Simulation summary

* C5H3ClN2O2 (space group P1), at 4 gigapascals: DSH calculated lowest direct bandgap 4.772 eV
* HfNb2MoO6 (space group R3): DFT-r2SCAN lowest q = 0 optical phonon frequency ν_opt (minus sign if imaginary) 64.96 cm^-1
* ordered Mg0.2Cd0.8Se0.2S0.8 (space group I-4): vdW-DF3-opt2 mixing energy relative to MgCd4S5 and MgCd4Se5 in the I-4 structure -2.848 meV/atom
* Li2CdSnTe4 (space group I-42m): DFT-r2SCAN lowest q = 0 optical phonon frequency ν_opt (minus sign if imaginary) 41.47 cm^-1
* NiPtAl2 (space group Fm-3m): rSCAN N(E) within ~0.2 eV of EF 0.370 states/eV per atom, Fermi velocity averaged over the Fermi surface 8.312 10⁵ m/s
* SO2 (space group Aea2): RPA@r2SCAN E_f -1.1 eV per atom
* Ni2As (space group P4/nmm), on the lattice of Cu2As: rMS-RPBEl N(E) within ~0.2 eV of EF 0.984 states/eV per atom
* NbAsS (space group Immm), -1.5% [001] uniaxial strain: DFT-r2SCAN lowest q = 0 optical phonon frequency ν_opt (minus sign if imaginary) 20.38 cm^-1
* A15 Mo3Sn: PET-OMAD-S (machine-learned potential) bulk modulus B0 224 GPa
* ordered CaSe0.5Te0.5 (space group R-3m): AFQMC E_coh 4.224 eV per atom
* LuScZnIn (space group I4/mmm): PET-MAD-S 1.6 (machine-learned potential) lowest q = 0 optical phonon frequency ν_opt (minus sign if imaginary) 69.92 cm^-1
* MgCu2Zn (space group P4/mmm): DFT-r2SCAN N(E) within ~0.2 eV of EF 0.252 states/eV per atom, ħω_p (directional average) 8.987 eV, bare in-plane plasma frequency ωp,ab 8.960 eV, c-axis Drude plasma frequency 9.041 eV, direction-averaged ρλ 7.824 10⁻¹⁶ Ω m², bulk resistivity × MFP, basal plane 7.771 10⁻¹⁶ Ω m²
* IrCu3 (space group Pmm2): revTPSS (remark: doubtful) Fermi velocity averaged over the Fermi surface 3.803 10⁵ m/s
* Tl2CuAgS2 (space group P-4m2): WC calculated VBM–CBM gap 0.3 eV
* TaB3 (space group C2/m), in the VB3 lattice: DFT-HSE06 N(E) within ~0.2 eV of EF 0.073 states/eV per atom
* CdSb2 (space group I4122), -1.5% biaxial strain in the (110) plane: DFT-r2SCAN strain component in the direction normal to (110) 0.835 %
* Ti4TaCo3 (space group P4/mmm), +1.6% uniaxial strain along [110], other dimensions held: DFT-PBEsol lowest q = 0 optical phonon frequency ν_opt (minus sign if imaginary) 64.31 cm^-1
* Pt3TeS2Se3 (space group P3m1): r2SCAN+rVV10 (remark: doubtful: it includes the strain energy of another functional's geometry) E_f -0.4 eV per atom
* Re4S4Te3Se (space group R3m), +1% biaxial strain in the (0001) plane, other dimensions held: PET-OMat-S (machine-learned potential) lowest q = 0 optical phonon frequency ν_opt (minus sign if imaginary) 92.86 cm^-1
* BiGaSO6 (space group P312): HLE17 electron effective mass m* 0.78 mₑ
* Zr6InZn (space group Pm-3): DFT-HSE06 E_f -0.2 eV per atom
* SrSnF6 (space group P312), +3.6% [11-20]/[1-100] shear strain: DFT-PBEsol total (electronic + ionic) dielectric constant 6
* Ga2BNP2 (space group Cm): DFT-r2SCAN average volume per atom 14 Å3/atom
* Zn7S4Te3 (space group R3m): DFT-PBEsol average volume per atom 23 Å3/atom
* ordered P2Se0.5Te2.5 (space group C2/m): DFT (LDA) (remark: doubtful) N(E) within ~0.2 eV of EF 0.397 states/eV per atom
* SrAu2AgGe (space group Imm2): DFT-PBEsol average volume per atom 21 Å3/atom
* CoTe5 (space group P2/m): DFT-r2SCAN (remark: doubtful) average volume per atom 30 Å3/atom
* Mg2CdHg4S7 (space group R3m): r2SCAN-L average volume per atom 25 Å3/atom
* HfSiCSn (space group R3m): DFT-r2SCAN (remark: without LO-TO splitting) highest Γ-point phonon frequency 867 cm^-1
* Y3CdAl3Ge2 (space group P-62m): DFT-PBEsol (remark: without LO-TO splitting) highest Γ-point phonon frequency 263 cm^-1
* WMo2Cr (space group Imm2): optPBE-vdW average volume per atom 15 Å3/atom
* hexagonal delafossite ScCuO2: mBEEF average volume per atom 13 Å3/atom [measured: volume 12.74 Å³/atom (290 K, diffraction)]